First-principles data

GGA-PBE predicts that In₂Sc₃YN₆ [Cm] (-0.75% uniaxial strain along [100]) has a lattice constant a of 14.29 Å, a lattice constant b of 3.309 Å, a lattice constant c of 6.530 Å, a density of 5.920 g/cm³, a mean distance to the nearest neighbour of 2.255 Å and a shortest distance from In to its first shell of neighbours of 2.283 Å. LDA gives HfTiO4 [I-4m2] (+0.5% biaxial strain in the (110) plane) a lattice constant a of 3.852 Å, a lattice constant c of 10.01 Å, a density of 6.489 g/cm³, a mean distance to the nearest neighbour of 1.966 Å, a shortest distance from Ti to its first shell of neighbours of 1.956 Å and a longest distance from Ti to its first shell of neighbours of 1.962 Å. In experiments on unstrained HfTiO4 (Pbcn), the density is 7.21 g/cm³. r²SCAN predicts that Ga₇Te₁₀ [R32] has a lattice constant a of 14.58 Å, a lattice constant c of 18.03 Å, a density of 5.294 g/cm³, a mean distance to the nearest neighbour of 2.606 Å, a shortest distance from Te to its first shell of neighbours of 2.562 Å and a longest distance from Te to its first shell of neighbours of 2.686 Å. Experimentally, Ga7Te10 (R32) has a = 14.323, c = 17.855 Å (diffraction). GGA-PBE gives Ru₇Nb₅TaTi [Amm2] a lattice constant a of 3.079 Å, a lattice constant b of 4.457 Å, a lattice constant c of 32.33 Å, a density of 10.49 g/cm³ and a mean distance to the nearest neighbour of 2.661 Å.